Simulation summary

Task: estimate the PET-OMAD-S (machine-learned potential) result for Al2PAs (R3m) (+3% uniaxial strain along [0001]).
Answer: atomic volume 22.0 Å^3/atom

Measurements on PbGeO3 (R-3) find a volume of 17.08 Å³/atom (293 K, diffraction).
Task: estimate the SCAN result for PbGeO₃ (Pm3̄m, cubic).
Answer: atomic volume 11.3 Å^3/atom

Q: What does LAK give for Sc₂InN₃ (C2/m, monoclinic)?
A: The atomic volume is 12.1 Å^3/atom.

Experiment gives unstrained AgInSe2 (I-42d) a volume of 27.27 Å³/atom (diffraction).
Task: estimate the DFT-LDA result for chalcopyrite AgInSe2 (I-42d) (+2% biaxial strain in the (001) plane).
Answer: atomic volume 26.9 Å^3/atom

When unstrained PbTiO3 (P4mm) is measured, the volume is 12.66 Å³/atom (90 K, diffraction).
Task: estimate the DFT (PBE) result for PbTiO₃ (Amm2, orthorhombic) (ε_biax = -2% in the (001) plane).
Answer: atomic volume 12.7 Å^3/atom

When CsCl (Fm-3m) is measured, the volume is 43.24 Å³/atom (diffraction).
Q: What does PET-MAD-S 1.6 (machine-learned potential) give for rock-salt CsCl (Fm3̄m, cubic)?
A: The atomic volume is 42.7 Å^3/atom.

Q: What does DFT (PBE) give for La2AuGe3Si3 (Amm2)?
A: The atomic volume is 22.2 Å^3/atom.

As measured, unstrained InN (P63mc) has a volume of 15.39 Å³/atom (diffraction).
Q: What does WC give for wurtzite InN (ε_biax = -2.25% in the (101̄0) plane)?
A: The atomic volume is 15.1 Å^3/atom.